Computed values

According to DFT-HSE06, monoclinic BeNO2P in P21 has a theoretical minimum direct energy gap of 7.79 eV. According to DFT-HSE06, orthorhombic GeN2Si2 in Cmc21 has a theoretical minimum direct energy gap of 1.92 eV. At the DFT-HSE06 level, monoclinic GaLiN4Zn4 in C2 shows a theoretical minimum direct energy gap of 1.31 eV, a theoretical Eg (with SOC) of 1.31 eV, a density of 5.83 g cm⁻³ and an energy relative to the most stable decomposition products of 141 meV atom⁻¹. At the DFT-HSE06 level, monoclinic InMoN4NaZn in Pc shows a theoretical minimum direct energy gap of 2.98 eV, a density of 5.25 g cm⁻³ and an energy relative to the most stable decomposition products of 43 meV atom⁻¹. According to DFT-HSE06, hexagonal KS3U in P63/mmc has a theoretical minimum direct energy gap of 1.69 eV and a theoretical Eg (with SOC) of 1.57 eV. According to r²SCAN+rVV10, ZnO in P42/mnm has a theoretical minimum direct energy gap of 1.16 eV. Experiment gives ZnO (hexagonal, P63mc) a band gap of 3.3 eV. At the r²SCANh level, monoclinic MgGa(CN2)2(OH) in Cc shows a theoretical minimum direct energy gap of 4.64 eV, a theoretical Eg (with SOC) of 4.59 eV, a density of 3.05 g cm⁻³ and an energy relative to the most stable decomposition products of 133 meV atom⁻¹. At the DFT-HSE06 level, orthorhombic hexaindium heptasulfide (In6S7) in Pmmn shows a theoretical minimum direct energy gap of 2.14 eV. Experimentally, In6S7 (P21/m) has a band gap of 0.64 eV (single crystal, electrical conductivity and Hall coefficient against temperature). According to DFT-HSE06, orthorhombic AsCd2GaS2 in Pmn21 has a theoretical minimum direct energy gap of 1.20 eV and a theoretical Eg (with SOC) of 1.16 eV. At the DFT-r2SCAN level, rhombohedral Be3O6Te in R-3 shows a theoretical minimum direct energy gap of 2.76 eV. At the DFT-HSE06 level, half-Heusler CoSbZr in F-43m shows a theoretical minimum direct energy gap of 2.53 eV. At the DFT-HSE06 level, rhombohedral Ho6O12Po in R-3 (remark: 4f levels left out) shows a theoretical minimum direct energy gap of 2.91 eV.